Computed values

[r²SCAN] scandium gadolinium copper oxide (ScGdCuO4) [Cmcm] (remark: doubtful: it includes the strain energy of another functional's geometry): E_form = -2.82 eV per atom
[PBEsol] Ba2AgO6I [Fm-3m], at 9 GPa: atomic volume = 13.9 Å3/atom
[HSE06] scandium copper indium oxide (ScCu2InO4) [P-3m1], -2% uniaxial strain along [1-100]: computed energy gap = 1.94 eV
[r²SCAN+D3(BJ)] GeSe2 [Ibam], on the lattice of SiSe2: average nearest-neighbor distance ⟨d_NN⟩ = 2.357 angstrom, ⟨d⟩ from the Ge site to its 4 NNs = 2.357 angstrom
[HSE06] anatase TiO2 [I41/amd], -2% uniaxial strain along [001]: computed energy gap = 3.51 eV; vs observed: unstrained TiO2 (anatase, I41/amd): band gap 3.2 eV (bulk)
[GW (G₀W₀@PBE)] HISr [P4/nmm]: computed minimum direct band gap = 4.745 eV
[PBE] potassium lanthanum titanium oxide (K2La2Ti3O10) [I4/mmm], +0.8% biaxial strain in the (110) plane: strain energy = 0.894 meV atom⁻¹, half-trace of the in-plane stress tensor (compression negative) = 1.561 GPa
[LDA] BiISe [Pnma] (remark: doubtful): orientationally averaged effective hole mass (harmonic average) = 0.541 m_e
[PBE] MgPb2SeTe2 [P-3m1]: m_e* = 0.24 m_e
[PBE] tungsten molybdenum nitride (WMoN2) [P3m1] (remark: without LO-TO splitting): highest-frequency Γ mode without LO–TO splitting = 706 1/cm
[rigid-ion Morse (force field)] cubic CaO3Zr, at 3 GPa: atomic volume = 13.8 Å3/atom; vs observed: CaO3Zr (Pm-3m) at ambient pressure: volume 12.99 Å³/atom (diffraction)
[LDA] C5Si4Sn [R3m] (remark: doubtful: it includes the strain energy of another functional's geometry): E_form = 0.05 eV per atom
[PBE+D3(BJ)] GeS5Se5Sn4 [P3m1], -2% uniaxial strain along [11-20]: cell parameter a = 3.704 angstrom, c = 29.61 angstrom, ρ = 5.269 g/cm³, average nearest-neighbor distance ⟨d_NN⟩ = 2.603 angstrom, min. Ge–1NN distance = 2.485 angstrom, maximum first-shell Ge–neighbour separation r_max = 2.540 angstrom
[LDA] intermetallic Mn2FePd3 [Cmmm] (remark: doubtful): mean density of states in a window of roughly ±0.2 eV centred on E_F = 1.525 states/eV per atom, degree of spin polarisation around E_F = 36.69 %, maximum atom-resolved spin moment = 3.039 μ_B
[r²SCAN] Ge5Se2Te3 [R-3m], at 1 GPa: relative change in volume ΔV/V_0 = -1.667 %
[GW (G₀W₀@PBEsol)] zinc-blende AlP [F-43m]: computed minimum direct band gap = 3.962 eV; vs observed: smallest direct gap 3.63 eV (zincblende, at zone centre, extrapolated to 0 K)
[LDA] GeRu2Si [P21], at 4.5 GPa: atomic volume = 13.0 Å3/atom
[SevenNet-l3i5 (machine-learned potential)] intermetallic Pt2AuSn [Fm-3m] (remark: without LO-TO splitting): highest-frequency Γ mode without LO–TO splitting = 124 1/cm
[PBE] ZnMnTe2 [Pmmm], +0.75% biaxial strain in the (010) plane: mean density of states in a window of roughly ±0.4 eV centred on E_F = 0.287 states/eV per atom, maximum atom-resolved spin moment = 4.014 μ_B
[GFN1-xTB (tight binding)] indium gallium nitride (In5GaN6) [P31m]: bulk modulus B = 80 GPa
[GW (G₀W₀@PBE)] zinc-blende HfC [F-43m] (remark: doubtful: the step to a band edge, which was taken from another method's bands, may not hold here): computed minimum direct band gap = 0.622 eV
[r²SCAN] strontium magnesium lead oxide (Sr2MgPb2O7) [P-421m]: atomic volume = 17.4 Å3/atom
[PBE] As5Ga4In4Sb3 [P3m1]: ρ = 5.273 g/cm³, average nearest-neighbor distance ⟨d_NN⟩ = 2.620 angstrom, cell parameter a = 4.335 angstrom, c = 28.60 angstrom, ⟨d⟩ from the Sb site to its 4 NNs = 2.718 angstrom
[r²SCAN] In3NSb2 [P3m1] (remark: doubtful: it includes the strain energy of another functional's geometry): E_form = 0.15 eV per atom